| compound | space group | case | method | remark | mean atomic volume [Å³ per atom] | experiment |
|---|---|---|---|---|---|---|
| gamma-TiAl | P4/mmm | +1% uniaxial strain along [110] | PET-OMat-S (machine-learned potential) | - | 16.3 | - |
| copper | No. 225 | - | PBE | - | 11.9 | volume 11.81 Å³/atom (diffraction) |
| zinc-blende indium monophosphide | - | (111) in-plane biaxial strain of +2% | GFN1-xTB (tight binding) | - | 27.3 | unstrained InP (F-43m): volume 25.27 Å³/atom (diffraction) |
| α-molybdenum diboride | - | under 16 GPa pressure | PET-MAD-S 1.6 (machine-learned potential) | - | 8.2 | MoB2 (P6/mmm) at ambient pressure: volume 8.36 Å³/atom (diffraction) |
| zinc-blende aluminium antimonide | - | under 1 GPa pressure | WC | - | 29.0 | AlSb (F-43m) at ambient pressure: volume 28.86 Å³/atom (diffraction) |
| D022 titanium trialuminide | - | - | r2SCAN | - | 15.6 | - |
| beta′-AgMg | - | under 5 GPa pressure | PBE+D4 | - | 16.8 | AgMg (Pm-3m) at ambient pressure: volume 16.85 Å³/atom (diffraction) |
| CdMgS2 | No. 156 | - | LDA | - | 23.0 | - |
| beta-cristobalite SiO2 | I-42d | - | rigid-ion Morse (force field) | doubtful | 17.0 | SiO2 (P3121): volume 12.62 Å³/atom (diffraction) |
| AsIn2P | No. 115 | - | GFN1-xTB (tight binding) | - | 27.3 | - |
| cubic dilithium sulfide | - | under 20 GPa pressure | PBEsol | - | 11.4 | Li2S (Fm-3m) at ambient pressure: volume 15.62 Å³/atom (diffraction) |
| β-Li3N | P63/mmc | +1.5% uniaxial strain along [1-100] | PET-MAD-S 1.6+D3(BJ) (machine-learned potential) | - | 8.1 | unstrained Li3N (P6/mmm): volume 11.36 Å³/atom (diffraction) |
| RuB2-type osmium diboride | - | - | MACE-MPA-0 (machine-learned potential) | - | 9.0 | volume 9.18 Å³/atom (diffraction) |
| zinc-blende aluminium arsenide | No. 216 | uniaxially strained by +3% along [001] | LAK | - | 23.8 | unstrained AlAs (F-43m): volume 22.67 Å³/atom (diffraction) |
| zircon-type LuVO4 | I41/amd | at 3 GPa | LDA | - | 12.0 | LuVO4 (I41/amd) at ambient pressure: volume 12.80 Å³/atom (298 K, diffraction) |
| InN2Sc | No. 166 | - | PBEsol | - | 11.9 | - |
| rock-salt LaS | Fm-3m | - | PBE | - | 25.5 | volume 24.24 Å³/atom (diffraction) |
| L12 HfRh3 | - | - | LAK | - | 15.7 | volume 14.96 Å³/atom (diffraction) |
| CuAu-ordered AsGa2P | - | - | r2SCAN+rVV10 | - | 21.3 | - |
| half-Heusler PdSbSc | - | under 1.5 GPa pressure | PET-OMAD-S (machine-learned potential) | - | 20.5 | - |
| B19 WIr | Pmma | +0.75% biaxial strain in the (001) plane | PBE | - | 15.3 | unstrained WIr (Pmma): volume 14.78 Å³/atom (diffraction) |
| 2H-SiC | P63mc | - | PBE+D4 | - | 10.3 | volume 10.34 Å³/atom (diffraction) |
| 9R elemental lithium | No. 166 | - | r2SCAN | doubtful | 21.0 | volume 21.06 Å³/atom (20 K, diffraction) |
| CsCl-type rubidium chloride | - | - | PBEsol | - | 29.4 | RbCl (Fm-3m): volume 35.60 Å³/atom (diffraction) |